Computed values

Nb6TeS (Pm-3, no. 200), superlattice with 1/1 periodicity
functional: r2SCAN
E_f: -0.2 eV per atom

Y2Si3Ge3 (Amm2, no. 38), superlattice with 1/1 periodicity
functional: N12
E_f: -0.5 eV per atom

ScSb (scandium antimonide) (P6_3/mmc, no. 194)
functional: HSE06
remark: doubtful: it includes the strain energy of another functional's geometry
E_f: -1.1 eV per atom
lab value: ScSb (Fm-3m): formation enthalpy -224 kJ/mol (298 K, direct synthesis calorimetry)

L12 TiPd3 (Pm-3m, no. 221)
functional: r2SCAN
E_f: -0.7 eV per atom
lab value: TiPd3 (P63/mmc): formation enthalpy -260 kJ/mol